[PET-OMat-S (machine-learned potential)] Ca4LiSn2 in R-3m: ΔE_f = -0.54 eV per atom
[MGGAC] CrPt4 in P-1, -3.6% biaxial strain in the (100) plane, other dimensions held: net magnetization = 0.00 μB per atom
[HSE] Ta7Fe in Im-3m: average DOS within approximately ±0.2 eV of the Fermi level = 0.903 states/eV per atom
[DD-r²SCANH] C6H4BCl3N2Te in C2/m, on the lattice of C6H4BCl3N2Se: computed energy gap = 2.81 eV
[HSE] ordered HgSe0.75Te0.25 in R3m: computed energy gap = 0.00 eV
[r²SCAN] Ca2Si3O8 in C2/m, +1% biaxial strain in the (001) plane, other dimensions held: strong optical absorption onset E_onset at 10 μm⁻¹ = 6.691 eV, R at 589 nm = 7.709 %, 589 nm refractive index = 1.769, extinction coefficient k at 589 nm = 0.000, 193 nm refractive index = 2.058, extinction coefficient k at 193 nm = 0.112
[r²SCAN] SbTiO3 in R3m: ΔE_f = -2.22 eV per atom
[GGA-PBEsol] Pb2PdO3 in Immm: bulk modulus B = 107 GPa
[GGA-PBEsol] Hf3VCo4 in P4/mmm, -2% biaxial strain in the (001) plane: strain along the (001) plane normal = 3.319 %
[PBEsol+D3] SbTeSe3 in P2_1/m, at 6 GPa: average DOS within approximately ±0.2 eV of the Fermi level = 0.170 states/eV per atom
[revPBE0] GaAl4BAs6 in P3m1: computed energy gap = 1.62 eV
[r²SCAN] Ba4CuO5 in I4/m, on the lattice of Ca4CuO5: highest spin moment of any atom = 0.619 Bohr magnetons
[DFT-LDA] Ca3Ag2Ga in P4/mmm, -2% biaxial strain in the (100) plane: average DOS within approximately ±0.2 eV of the Fermi level = 0.627 states/eV per atom
[RPA@r²SCAN] Be4RuGe in F-43m: ΔE_f = -0.23 eV per atom
[r²SCAN] Ta2TiGe in Cmcm: ΔE_f = -0.18 eV per atom
[HSE] Hf6Al2PN in C2/m: average volume per atom = 18.2 Å³ per atom
[HSE] SrLa2Al2Ge4 in P-1, P-1 order (remark: doubtful: it includes the strain energy of another functional's geometry): ΔE_f = -0.65 eV per atom
[r²SCAN] Ta3CoPd2Ge3 in Amm2: average DOS within approximately ±0.2 eV of the Fermi level = 0.671 states/eV per atom
[r²SCAN] Ba2UZnO6 in Fm-3m, +1.5% biaxial strain in the (001) plane: min. optical phonon freq. at Γ (imag. as negative) = -43.93 1/cm, ε_∞ (isotropic average) = 4.487, n_∞ (orientational average) = 2.118
[HSE06+D3(BJ)] ordered Cu2Hf0.5Zr0.5Se3 in Pm: computed energy gap = 1.08 eV
[r²SCAN] ordered Hf0.75Ti0.25P in P3m1: average volume per atom = 17.3 Å³ per atom
[GGA-PBEsol] K4Zn4As2BiSb in I4mm: average volume per atom = 26.3 Å³ per atom
[DFT-LDA] CoRh in P4/nmm: average volume per atom = 11.7 Å³ per atom
[r²SCAN+D3(BJ)] C16H4Cl4N4 in P-1, -0.5% biaxial strain in the (001) plane: average volume per atom = 12.5 Å³ per atom [experiment: unstrained C16H4Cl4N4 (P-1): volume 12.89 Å³/atom (296 K, diffraction)]
[r²SCAN] nickel monoaluminide in R-3m: average DOS within approximately ±0.2 eV of the Fermi level = 0.382 states/eV per atom, average Fermi velocity = 6.492 10⁵ m/s, G_VRH = 69.81 GPa, isotropic Young's modulus in the Voigt–Reuss–Hill (VRH) scheme = 182.9 GPa, C11 = 253.9 GPa, C12 = 109.6 GPa [experiment: NiAl (B2, Pm-3m): shear modulus 71.5 GPa (298 K); NiAl (Pm-3m): Young's modulus 184 GPa (293 K)]
[GLLB-SC] Pb4H6Cl10Si4 in P-1, -3.6% uniaxial strain along [100]: average electron effective mass = 1.08 m₀
[r²SCAN] In2B3N5 in I-4m2, at 8 GPa: average electron effective mass = 0.25 m₀
[LDA (VWN)] Ba2SeTe in P4/nmm: computed smallest direct gap = 1.420 eV
[MS1] SnZrSe2Te2 in Cm, -3.6% biaxial strain in the (100) plane: average DOS within approximately ±0.2 eV of the Fermi level = 0.244 states/eV per atom
[SevenNet-0 (machine-learned potential)] Ce2IrGe in P2_1/m: G_VRH = 22.53 GPa, isotropic Young's modulus in the Voigt–Reuss–Hill (VRH) scheme = 62.07 GPa, ν_H = 0.378, v_L (polycrystal) = 3.473 km s⁻¹, polycrystalline transverse sound velocity = 1.541 km s⁻¹, Debye characteristic temperature from elastic data = 179.9 K
[HSE] Ag3Mn3VTe8 in R-3m: net magnetization = 0.90 μB per atom
[r²SCAN+D3(BJ)] chlorogermane in Cmc2_1, at 4 GPa (remark: doubtful): average electron effective mass = 0.49 m₀